Computed values

We ran HSE06@PBE on ordered Mg0.5Zn0.5O(11-20) surface [P3m1] (t_film = 9.8 Å) and found that its calculated electronic band gap is 3.86 eV. Experimentally, Mg0.5Zn0.5O (alloy, P63mc) has a band gap of 4.5 eV (film).
When orthorhombic NiGe [Pnma] is calculated with LDA (VWN), the calculated electronic band gap is 0.00 eV.
We ran LAK on the (001) surface of Hf2N2O [C2/c] (7.2 Å film) and found that its calculated electronic band gap is 3.73 eV.
We ran PBE+D3(BJ) on a two-dimensional structure of ordered W0.25Mo0.75S2 [Pm] (2 monolayers) and found that its calculated electronic band gap is 1.22 eV.
We ran DFT-PBEsol on the (11-20) surface of ZnCdSe2 [R3m] (6.2 Å film) and found that its calculated electronic band gap is 1.64 eV. Experiment gives bulk ZnCdSe2 (alloy, F-43m) a band gap of 2.1 eV (experimental value quoted from Adachi's 2009 compilation).
We ran DFT-HSE06 on ordered HgSe0.25S0.75 [P-43m] and found that its calculated electronic band gap is 0.34 eV.
When a sheet of β-GaSe [P63/mmc] (3 layers) is calculated with HSE06@PBE, the calculated electronic band gap is 1.97 eV. In the lab, GaSe (P63/mmc) shows a band gap of 3.5 eV (film, doped, 1 layer, 77 K, scanning tunnelling spectroscopy).
We ran HSE06@PBE on beta-TaNO and found that its calculated electronic band gap is 3.30 eV. Experimentally, it has a band gap of 2.5 eV (approximate value).
When ordered Ge1.5SnSi0.5N4 [Pm] is calculated with PBEsol+D3, the calculated electronic band gap is 1.21 eV.
We ran DFT-r2SCAN on cubic InN(110) surface (t_film = 5.4 Å) and found that its calculated electronic band gap is 0.75 eV. Experimentally, bulk InN (zincblende, F-43m) has a band gap of 0.61 eV (direct).
When a two-dimensional structure of 4H-SnS2 [P6_3mc] (number of layers: 1) is calculated with HSE06@PBE, the calculated electronic band gap is 2.38 eV. Experimentally, bulk SnS2 (4-layer polytype, P63mc) has a band gap of 2.22 eV (optical absorption).
When ordered Cs0.5Li0.5Br(100) surface [P4/nmm] (t_film = 15.7 Å) is calculated with SCAN, the calculated electronic band gap is 4.91 eV.